First-principles data

hexagonal zirconium mononitride (ZrN) in #189, on the lattice of ZrO; HSE06; computed VBM–CBM gap 0.0 eV; vs expt.: unstrained ZrN (NaCl type, Fm-3m): band gap = 0 eV (a metal, no gap)
hexagonal indium(III) phosphide (InP) in #194, at 2 GPa; HSE06 (remark: without LO-TO splitting); highest optical phonon frequency at Γ 277 cm-1; vs expt.: InP (zinc blende, F-43m) at ambient pressure: highest zone-centre phonon = 302 cm⁻¹ (confocal micro-Raman)
tetragonal Zr₅Ni₃ in #123; PET-OMat-S (machine-learned potential); frequency of the lowest Γ-point optical mode (negative values denote imaginary frequencies) 46.86 cm-1
rhombohedral CsTlI₂ in #160; LDA; mean atomic volume 45 Å^3/atom
tetragonal Fr₃LaF₆ in #87; HSE12s; computed Eg^dir 7.365 eV
hexagonal zinc telluride (ZnTe) in #186; r2SCAN+D3(BJ)-ATM (remark: without LO-TO splitting); highest optical phonon frequency at Γ 206 cm-1; vs expt.: ZnTe (zinc blende, F-43m): highest zone-centre phonon = 177 cm⁻¹ (single crystal, 300 K, off-resonance Raman)
trigonal ZrPt₂Se₄Te₂ in #156; rVV10; bulk modulus B 45 GPa
tetragonal Li₂InAlSe₄ in #82; TM; CBM effective mass 0.28 mₑ
hexagonal VPdSi in #194; PBEsol; density of states within about 0.2 eV of the Fermi energy 1.004 states/eV per atom; spin polarization ratio near the Fermi energy 19.19 %; maximum local spin moment 0.349 μ_B
monoclinic Al₂In₂PAsSb₂ in #8, -0.5% uniaxial strain along [100]; r2SCAN+SOC; E_strained − E_unstrained 0.215 meV per atom; uniaxial tensile stress (negative in compression) -0.492 GPa
monoclinic Ca₂La₂Ag₂SeS₅ in #8; r²SCAN; mean atomic volume 25 Å^3/atom
monoclinic GaB₄As₅ in #8; HSE06; computed Eg^dir 1.507 eV
triclinic GaPOS₃ in #1, +2.4% uniaxial strain along [001]; PBEsol (remark: without LO-TO splitting); highest optical phonon frequency at Γ 951 cm-1
tetragonal In₄GeSb₂S in #121; r²SCAN; lattice constant a 6.308 Å; lattice constant c 12.67 Å; ρ 5.321 g/cc; mean distance to the closest neighbouring atom 2.689 Å
triclinic GaPOSeS₂ in #1; PBEsol; polycrystalline shear modulus in the Voigt-Reuss-Hill approximation 17.79 GPa; VRH Young's modulus 42.96 GPa; highest Γ-point phonon frequency of the simulation cell 940.3 cm-1; mixing energy relative to GaPOS₃ and GaPOSe₃ in the P1 structure 1.741 meV per atom; Poisson's ratio from the Hill-averaged bulk and shear moduli 0.208; polycrystalline longitudinal elastic wave velocity vl 3.787 km s⁻¹
L12 NbRu₃, -1% uniaxial strain along [001]; HSE06 (remark: without LO-TO splitting); highest optical phonon frequency at Γ 204 cm-1
orthorhombic GaAl₂N₃ in #71, -1.6% uniaxial strain along [010]; r²SCAN; longest Al bond length in the first coordination shell 2.066 Å; mean transverse strain ε_trans 0.507 %
monoclinic Ba₂Ca₂SiGeS₈ in #6; r²SCAN; mh* (harmonic average over directions) 0.875 mₑ; highest Γ-point phonon frequency of the simulation cell 552.5 cm-1
tetragonal Sc₃Zr in #123; PBEsol; ρ0λ averaged over transport directions 11.26 10⁻¹⁶ Ω m²; (ρλ)_ab 11.20 10⁻¹⁶ Ω m²; Poisson's ratio from the Hill-averaged bulk and shear moduli 0.290; polycrystalline longitudinal elastic wave velocity vl 5.069 km s⁻¹; polycrystalline transverse sound velocity 2.755 km s⁻¹; Debye temperature (elastic) 321.3 K
tetragonal CdHg₃Te₄ in #121, +2.25% shear strain between [001] and [110]; r²SCAN; mean distance to the closest neighbouring atom 2.839 Å; shortest center-to-vertex distance in the Cd coordination polyhedron 2.834 Å; longest Cd bond length in the first coordination shell 2.846 Å
orthorhombic strontium peroxide (SrO₂) in #71, at 2.5 GPa; DD-r2SCANH; computed Eg^dir 6.164 eV
trigonal Ga₃AlN₂Sb₂ in #156; SevenNet-0 (machine-learned potential); formation enthalpy -0.3 eV per atom
HfIn2 in P4/mmm; rVV10; mean atomic volume 24 Å^3/atom
pyrite-type GeN₂, +0.5% biaxial strain in the (001) plane; r²SCAN; mean atomic volume 9 Å^3/atom
trigonal InGa₂P₃ in #156, +1.6% biaxial strain in the (0001) plane; r²SCAN; computed VBM–CBM gap 1.3 eV
trigonal Sc₂GaN₃ in #164, -1% biaxial strain in the (0001) plane; CHGNet 0.3.0 (machine-learned potential); mean atomic volume 11 Å^3/atom
monoclinic ScGe₂SbS₅ in #8; RPA@r2SCAN; formation enthalpy -0.8 eV per atom
AgSn3 in R-3m; PET-OMat-S (machine-learned potential); frequency of the lowest Γ-point optical mode (negative values denote imaginary frequencies) 70.44 cm-1
rhombohedral In₄Al₃As₂Sb₅ in #160; CAM-B3LYP; computed VBM–CBM gap 2.4 eV
tetragonal beryllium sulphide (BeS) in #136, -0.5% uniaxial strain along [001]; LDA; mean atomic volume 14 Å^3/atom
rhombohedral Na₅Al₂ in #166; PBEsol; formation enthalpy 0.1 eV per atom
tetragonal AgIn₃P₂Se₂ in #115; r²SCAN; CBM effective mass 0.06 mₑ